Computed values

According to optB86b-vdW, GeTe in P63/mmc (on the lattice of SnTe) (remark: doubtful) has a hole eff. mass (directional harmonic avg.) of 0.180 m₀. Experimentally, GeTe (R3m) has a hole mass of 0.3 m_e (2e+20 carriers per cm³, density-of-states).
At the r²SCAN level, AlKGeO₄ in P31c, no. 159 (remark: doubtful) shows a hole eff. mass (directional harmonic avg.) of 2.221 m₀.
At the rev-vdW-DF2 level, GeSi5N8 in Pm (-3% biaxial strain in the (010) plane, other dimensions held) shows a hole eff. mass (directional harmonic avg.) of 0.980 m₀.
At the GGA-PBEsol level, TiHfScNaO₆ in F4̄3m, no. 216 (remark: doubtful) shows a hole eff. mass (directional harmonic avg.) of 1.110 m₀.
According to GGA-PBEsol, a 2D sheet of ZrHf₂S₂Se₄ has a hole eff. mass (directional harmonic avg.) of 0.186 m₀.
According to GGA-PBEsol, PbZn4S4Se in R3m has a hole eff. mass (directional harmonic avg.) of 0.449 m₀.
According to r²SCAN, β-quartz SiO₂ (+2% biaxial strain in the (10-10) plane) (remark: doubtful) has a hole eff. mass (directional harmonic avg.) of 2.705 m₀.
At the AM05 level, Ga₂AlAs₃ (gallium aluminum arsenide) in Cm, no. 8 shows a hole eff. mass (directional harmonic avg.) of 0.132 m₀.
According to PBE+D3, SiGe2N4 in P21/m (+2.25% shear strain between [001] and [010]) has a hole eff. mass (directional harmonic avg.) of 1.317 m₀.
At the r²SCAN level, ordered Al₀.₇₅In₀.₂₅N in Cm, no. 8 (-1.5% uniaxial strain along [010]) (remark: doubtful) shows a hole eff. mass (directional harmonic avg.) of 0.821 m₀.
According to GGA-PBEsol, ordered Cd₀.₂₅Mg₀.₇₅F₂ in C2/m, no. 12 (remark: doubtful) has a hole eff. mass (directional harmonic avg.) of 4.443 m₀.
At the GLLB-SC level, B₃NP₂ in Imm2, no. 44 (+2% biaxial strain in the (100) plane) shows a hole eff. mass (directional harmonic avg.) of 0.300 m₀.
According to GGA-PBE, ordered Cd₀.₅Zn₀.₅SnO₃ in R3, no. 146 has a hole eff. mass (directional harmonic avg.) of 2.464 m₀.
At the GGA-PBEsol level, ordered Ge₀.₂₅Si₀.₇₅O₂ in C2/m, no. 12 (-0.5% biaxial strain in the (001) plane) shows a hole eff. mass (directional harmonic avg.) of 1.257 m₀, an energy relative to the unstrained structure of 0.707 meV/atom and a mean in-plane stress (negative in compression) of -2.523 GPa.
According to GGA-PBE, HfSiC₂ in R3m, no. 160 (remark: doubtful) has a hole eff. mass (directional harmonic avg.) of 1.284 m₀.
At the rev-vdW-DF2 level, half-Heusler CoTiSb in F4̄3m, no. 216 (at 4 GPa) (remark: doubtful) shows a hole eff. mass (directional harmonic avg.) of 0.777 m₀. Experiment gives CoTiSb (half-Heusler C1b, F-43m) at ambient pressure a hole mass of 0.59 m_e (single crystal, light holes, ARPES).
At the GGA-PBEsol level, 8H-ZnS in P6₃mc, no. 186 (+2.4% biaxial strain in the (0001) plane, other dimensions held) shows a hole eff. mass (directional harmonic avg.) of 0.358 m₀, an energy relative to the unstrained structure of 11.57 meV/atom and a mean in-plane stress (negative in compression) of 4.068 GPa. As measured, unstrained ZnS (phase not stated) has a hole mass of 0.57 m_e (average weighted mass).
At the GLLB-SC level, ordered Sn₀.₁Si₀.₄Ge₀.₅ in I4̄, no. 82 (+1% uniaxial strain along [001]) shows a hole eff. mass (directional harmonic avg.) of 0.148 m₀.
According to GGA-PBEsol, ordered Ga₀.₅Al₀.₅N in R3̄m, no. 166 (at 12 GPa) (remark: doubtful) has a hole eff. mass (directional harmonic avg.) of 0.858 m₀.
According to GGA-PBEsol, ordered Mg₀.₅Zn₀.₅O in Cm, no. 8 has a hole eff. mass (directional harmonic avg.) of 1.032 m₀.
At the DFT-LDA level, CsNaHI in P4mm (remark: doubtful) shows a hole eff. mass (directional harmonic avg.) of 1.942 m₀.
At the PBEsol+D3(BJ) level, a 2D sheet of MgH₂O₂ shows a hole eff. mass (directional harmonic avg.) of 1.076 m₀.
According to AM05, MgZn3Se2Te2 in P3m1 has a hole eff. mass (directional harmonic avg.) of 0.328 m₀.
At the GGA-PBEsol level, Cu8O3S in P-42m (+2% uniaxial strain along [110]) shows a hole eff. mass (directional harmonic avg.) of 0.324 m₀, an energy relative to the unstrained structure of -0.029 meV/atom and a longitudinal stress in uniaxial tension (+) or compression (−) of -0.017 GPa.
According to r²SCAN, ordered PbHf₀.₅Ti₀.₅O₃ in P4/mmm, no. 123 has a hole eff. mass (directional harmonic avg.) of 0.466 m₀.
At the r²SCAN level, SiGeN₂O in P2₁, no. 4 (remark: doubtful) shows a hole eff. mass (directional harmonic avg.) of 2.110 m₀.
At the DFT-LDA level, a 2D sheet of PbSnSSe (+1.5% biaxial strain in its plane) shows a hole eff. mass (directional harmonic avg.) of 0.229 m₀, an energy relative to the unstrained structure of 4.237 meV/atom and a mean in-plane 2D stress (positive = tensile) of 0.974 N/m.
At the r2SCAN+rVV10 level, Zr3GeO8 in Pmmm shows a hole eff. mass (directional harmonic avg.) of 2.110 m₀.
At the GGA-PBEsol level, GeHfO₄ in P2₁/m, no. 11 (+3% uniaxial strain along [100]) (remark: doubtful) shows a hole eff. mass (directional harmonic avg.) of 2.992 m₀.
At the PBE+D3(BJ) level, ordered MoS₁.₅Se₀.₅ in P3m1, no. 156 (+1.2% uniaxial strain along [1-100]) shows a hole eff. mass (directional harmonic avg.) of 0.756 m₀, an energy relative to the unstrained structure of 1.515 meV/atom and a longitudinal stress in uniaxial tension (+) or compression (−) of 2.402 GPa.
At the GGA-PBE level, InGaZnO₄ (indium gallium zinc oxide) in R3m, no. 160 (+2% biaxial strain in the (0001) plane) (remark: doubtful) shows a hole eff. mass (directional harmonic avg.) of 1.868 m₀.
At the GGA-PBE level, ordered LiGa₀.₅Al₀.₅O₂ in C2/m, no. 12 (+3% biaxial strain in the (010) plane) shows a hole eff. mass (directional harmonic avg.) of 1.152 m₀.